Calculated properties

r2SCAN run on rhombohedral KCa₁₂Si₄O₁₈(SO₄)₂F (R3̄m), at a temperature of 300 K finished: phononic part of the thermal conductivity for heat flow along the crystallographic a axis = 2.0 W m⁻¹ K⁻¹, κL along b = 2.0 W m⁻¹ K⁻¹, c-axis lattice thermal conductivity = 1.5 W m⁻¹ K⁻¹
r2SCAN run on YbClF (P4/nmm), at 600 K finished: phononic part of the thermal conductivity for heat flow along the crystallographic a axis = 1.7 W m⁻¹ K⁻¹, κL along b = 1.7 W m⁻¹ K⁻¹, c-axis lattice thermal conductivity = 0.79 W m⁻¹ K⁻¹
r²SCAN+rVV10 run on tetragonal UP₂S₆ (P4₂/m), at a temperature of 300 K finished: phononic part of the thermal conductivity for heat flow along the crystallographic a axis = 1.9 W m⁻¹ K⁻¹, κL along b = 1.9 W m⁻¹ K⁻¹, c-axis lattice thermal conductivity = 2.8 W m⁻¹ K⁻¹
r2SCAN run on scheelite-type SrWO₄, at a temperature of 300 K finished: phononic part of the thermal conductivity for heat flow along the crystallographic a axis = 3.2 W m⁻¹ K⁻¹, κL along b = 3.2 W m⁻¹ K⁻¹, c-axis lattice thermal conductivity = 3.0 W m⁻¹ K⁻¹; vs experimental value: thermal conductivity = 3.133 W/(m K) (in the basal plane, 303.15 K, laser flash diffusivity with DSC specific heat), thermal conductivity = 2.95 W/(m K) (along c, at 303 K, by the laser flash method, on a single crystal)
r²SCAN+U+rVV10 run on tetragonal Cs₂CuMnCl₆ (P4/nmm), at a temperature of 300 K finished: phononic part of the thermal conductivity = 0.85 W m⁻¹ K⁻¹, kL (no isotope scattering) = 0.86 W m⁻¹ K⁻¹, lattice thermal conductivity including grain-boundary scattering (100 nm grains) = 0.75 W m⁻¹ K⁻¹, lattice thermal diffusivity = 0.55 mm²/s, isochoric heat capacity per unit volume = 1.56 MJ/(m³ K), specific-heat-weighted anharmonic phonon linewidth in percent of frequency = 6.5
r2SCAN run on rhombohedral MgO (R3̄m), at a temperature of 600 K finished: phononic part of the thermal conductivity for heat flow along the crystallographic a axis = 11 W m⁻¹ K⁻¹, κL along b = 11 W m⁻¹ K⁻¹, c-axis lattice thermal conductivity = 7.9 W m⁻¹ K⁻¹
r2SCAN run on hexagonal La₃WO₆(BO₃) (P6₃), at a temperature of 300 K finished: phononic part of the thermal conductivity for heat flow along the crystallographic a axis = 1.1 W m⁻¹ K⁻¹, κL along b = 1.1 W m⁻¹ K⁻¹, c-axis lattice thermal conductivity = 1.5 W m⁻¹ K⁻¹
r2SCAN run on InAl3N4 (Cm), at 300 K finished: phononic part of the thermal conductivity for heat flow along the crystallographic a axis = 70 W m⁻¹ K⁻¹, κL along b = 110 W m⁻¹ K⁻¹, c-axis lattice thermal conductivity = 77 W m⁻¹ K⁻¹
r2SCAN run on tetragonal KNaO (P4/nmm), at a temperature of 300 K finished: phononic part of the thermal conductivity for heat flow along the crystallographic a axis = 2.5 W m⁻¹ K⁻¹, κL along b = 2.5 W m⁻¹ K⁻¹, c-axis lattice thermal conductivity = 1.6 W m⁻¹ K⁻¹
r2SCAN run on monoclinic ZnGeN₂ (P2₁/c), at a temperature of 600 K finished: phononic part of the thermal conductivity for heat flow along the crystallographic a axis = 15 W m⁻¹ K⁻¹, κL along b = 17 W m⁻¹ K⁻¹, c-axis lattice thermal conductivity = 19 W m⁻¹ K⁻¹
r2SCAN run on Mg2ZnF6 (P-3m1), at 600 K finished: phononic part of the thermal conductivity = 2.4 W m⁻¹ K⁻¹, kL (no isotope scattering) = 2.4 W m⁻¹ K⁻¹, lattice thermal conductivity including grain-boundary scattering (100 nm grains) = 2.2 W m⁻¹ K⁻¹, lattice thermal diffusivity = 0.68 mm²/s, isochoric heat capacity per unit volume = 3.51 MJ/(m³ K), specific-heat-weighted anharmonic phonon linewidth in percent of frequency = 5.3
r²SCAN+rVV10 run on Ba2CaBi2 (Cmc21), at 300 K finished: phononic part of the thermal conductivity = 1.0 W m⁻¹ K⁻¹, kL (no isotope scattering) = 1.0 W m⁻¹ K⁻¹, lattice thermal conductivity including grain-boundary scattering (100 nm grains) = 0.77 W m⁻¹ K⁻¹, lattice thermal diffusivity = 1.1 mm²/s, isochoric heat capacity per unit volume = 0.94 MJ/(m³ K), specific-heat-weighted anharmonic phonon linewidth in percent of frequency = 1.5
r2SCAN run on ZnBe2Se3 (Cc), at 300 K finished: phononic part of the thermal conductivity = 19 W m⁻¹ K⁻¹, kL (no isotope scattering) = 21 W m⁻¹ K⁻¹, lattice thermal conductivity including grain-boundary scattering (100 nm grains) = 7.4 W m⁻¹ K⁻¹, lattice thermal diffusivity = 10 mm²/s, isochoric heat capacity per unit volume = 1.87 MJ/(m³ K), specific-heat-weighted anharmonic phonon linewidth in percent of frequency = 0.55
r²SCAN+rVV10 run on tetragonal Ba₂OTe (P4/nmm), at a temperature of 600 K finished: phononic part of the thermal conductivity for heat flow along the crystallographic a axis = 1.7 W m⁻¹ K⁻¹, κL along b = 1.7 W m⁻¹ K⁻¹, c-axis lattice thermal conductivity = 0.83 W m⁻¹ K⁻¹
r2SCAN run on triclinic MgGe₂O₅ (P1̄), at a temperature of 600 K finished: phononic part of the thermal conductivity = 4.4 W m⁻¹ K⁻¹, kL (no isotope scattering) = 4.4 W m⁻¹ K⁻¹, lattice thermal conductivity including grain-boundary scattering (100 nm grains) = 3.6 W m⁻¹ K⁻¹, lattice thermal diffusivity = 1.2 mm²/s, isochoric heat capacity per unit volume = 3.69 MJ/(m³ K), specific-heat-weighted anharmonic phonon linewidth in percent of frequency = 3.5
r2SCAN run on tetragonal Th₂N₂Te (I4/mmm), at a temperature of 600 K finished: phononic part of the thermal conductivity = 4.9 W m⁻¹ K⁻¹, kL (no isotope scattering) = 4.9 W m⁻¹ K⁻¹, lattice thermal conductivity including grain-boundary scattering (100 nm grains) = 4.2 W m⁻¹ K⁻¹, lattice thermal diffusivity = 2.8 mm²/s, isochoric heat capacity per unit volume = 1.78 MJ/(m³ K), specific-heat-weighted anharmonic phonon linewidth in percent of frequency = 2.2
r2SCAN run on post-perovskite CaRuO₃, at a temperature of 600 K finished: phononic part of the thermal conductivity for heat flow along the crystallographic a axis = 12 W m⁻¹ K⁻¹, κL along b = 4.4 W m⁻¹ K⁻¹, c-axis lattice thermal conductivity = 7.3 W m⁻¹ K⁻¹
r²SCAN+U run on MgNiPdO4 (Imma), at 600 K finished: phononic part of the thermal conductivity = 15 W m⁻¹ K⁻¹, kL (no isotope scattering) = 15 W m⁻¹ K⁻¹, lattice thermal conductivity including grain-boundary scattering (100 nm grains) = 8.0 W m⁻¹ K⁻¹, lattice thermal diffusivity = 4.3 mm²/s, isochoric heat capacity per unit volume = 3.51 MJ/(m³ K), specific-heat-weighted anharmonic phonon linewidth in percent of frequency = 1.7
r²SCAN+rVV10 run on Ba2TmInSe5 (Cmc21), at 600 K finished: phononic part of the thermal conductivity for heat flow along the crystallographic a axis = 1.5 W m⁻¹ K⁻¹, κL along b = 0.55 W m⁻¹ K⁻¹, c-axis lattice thermal conductivity = 0.72 W m⁻¹ K⁻¹
r2SCAN run on MgGaRhO4 (Imma), at 600 K finished: phononic part of the thermal conductivity for heat flow along the crystallographic a axis = 21 W m⁻¹ K⁻¹, κL along b = 26 W m⁻¹ K⁻¹, c-axis lattice thermal conductivity = 18 W m⁻¹ K⁻¹
r²SCAN+rVV10 run on orthorhombic BaTb₂S₄ (Pnma), at a temperature of 300 K finished: phononic part of the thermal conductivity = 3.5 W m⁻¹ K⁻¹, kL (no isotope scattering) = 3.5 W m⁻¹ K⁻¹, lattice thermal conductivity including grain-boundary scattering (100 nm grains) = 2.2 W m⁻¹ K⁻¹, lattice thermal diffusivity = 2.3 mm²/s, isochoric heat capacity per unit volume = 1.51 MJ/(m³ K), specific-heat-weighted anharmonic phonon linewidth in percent of frequency = 1.7
r2SCAN run on CuPt-ordered Ga₂AsP (R3m), at a temperature of 600 K finished: phononic part of the thermal conductivity = 19 W m⁻¹ K⁻¹, kL (no isotope scattering) = 19 W m⁻¹ K⁻¹, lattice thermal conductivity including grain-boundary scattering (100 nm grains) = 8.7 W m⁻¹ K⁻¹, lattice thermal diffusivity = 9.9 mm²/s, isochoric heat capacity per unit volume = 1.88 MJ/(m³ K), specific-heat-weighted anharmonic phonon linewidth in percent of frequency = 1.3
r2SCAN run on orthorhombic Cu₂ZnSiSe₂S₂ (Fmm2), at a temperature of 600 K finished: phononic part of the thermal conductivity for heat flow along the crystallographic a axis = 2.6 W m⁻¹ K⁻¹, κL along b = 2.9 W m⁻¹ K⁻¹, c-axis lattice thermal conductivity = 2.5 W m⁻¹ K⁻¹
r2SCAN run on BiPdSbO6 (P-31c), at 300 K finished: phononic part of the thermal conductivity for heat flow along the crystallographic a axis = 7.8 W m⁻¹ K⁻¹, κL along b = 7.8 W m⁻¹ K⁻¹, c-axis lattice thermal conductivity = 5.6 W m⁻¹ K⁻¹
r²SCAN+U run on ZnNi4O5 (Immm), at 600 K finished: phononic part of the thermal conductivity for heat flow along the crystallographic a axis = 11 W m⁻¹ K⁻¹, κL along b = 10 W m⁻¹ K⁻¹, c-axis lattice thermal conductivity = 9.4 W m⁻¹ K⁻¹
r2SCAN run on tetragonal Ba₂CuSi₂O₇ (P4̄2₁m), at a temperature of 300 K finished: phononic part of the thermal conductivity for heat flow along the crystallographic a axis = 2.0 W m⁻¹ K⁻¹, κL along b = 2.0 W m⁻¹ K⁻¹, c-axis lattice thermal conductivity = 1.4 W m⁻¹ K⁻¹
r²SCAN+rVV10 run on orthorhombic La₂Te₂S (Cmc2₁), at a temperature of 300 K finished: phononic part of the thermal conductivity for heat flow along the crystallographic a axis = 2.1 W m⁻¹ K⁻¹, κL along b = 1.4 W m⁻¹ K⁻¹, c-axis lattice thermal conductivity = 1.7 W m⁻¹ K⁻¹
r²SCAN+U run on tetragonal Sr₂MnTiO₆ (P4/mmm), at a temperature of 600 K finished: phononic part of the thermal conductivity = 4.1 W m⁻¹ K⁻¹, kL (no isotope scattering) = 4.1 W m⁻¹ K⁻¹, lattice thermal conductivity including grain-boundary scattering (100 nm grains) = 3.8 W m⁻¹ K⁻¹, lattice thermal diffusivity = 1.2 mm²/s, isochoric heat capacity per unit volume = 3.39 MJ/(m³ K), specific-heat-weighted anharmonic phonon linewidth in percent of frequency = 7.4
r2SCAN run on rhombohedral SrSiF (R3̄m), at a temperature of 600 K finished: phononic part of the thermal conductivity = 3.9 W m⁻¹ K⁻¹, kL (no isotope scattering) = 3.9 W m⁻¹ K⁻¹, lattice thermal conductivity including grain-boundary scattering (100 nm grains) = 2.8 W m⁻¹ K⁻¹, lattice thermal diffusivity = 2.0 mm²/s, isochoric heat capacity per unit volume = 1.95 MJ/(m³ K), specific-heat-weighted anharmonic phonon linewidth in percent of frequency = 3.3
r²SCAN+rVV10 run on monoclinic HfZrS₆ (Pm), at a temperature of 300 K finished: phononic part of the thermal conductivity for heat flow along the crystallographic a axis = 10 W m⁻¹ K⁻¹, κL along b = 22 W m⁻¹ K⁻¹, c-axis lattice thermal conductivity = 1.8 W m⁻¹ K⁻¹
r2SCAN run on Sr2Ta2O7 (C2/m), at 300 K finished: phononic part of the thermal conductivity = 3.5 W m⁻¹ K⁻¹, kL (no isotope scattering) = 3.5 W m⁻¹ K⁻¹, lattice thermal conductivity including grain-boundary scattering (100 nm grains) = 2.4 W m⁻¹ K⁻¹, lattice thermal diffusivity = 1.9 mm²/s, isochoric heat capacity per unit volume = 1.82 MJ/(m³ K), specific-heat-weighted anharmonic phonon linewidth in percent of frequency = 3.5
r2SCAN run on rhombohedral Sr₂NCl (R3̄m), at a temperature of 300 K finished: phononic part of the thermal conductivity for heat flow along the crystallographic a axis = 5.1 W m⁻¹ K⁻¹, κL along b = 5.1 W m⁻¹ K⁻¹, c-axis lattice thermal conductivity = 2.4 W m⁻¹ K⁻¹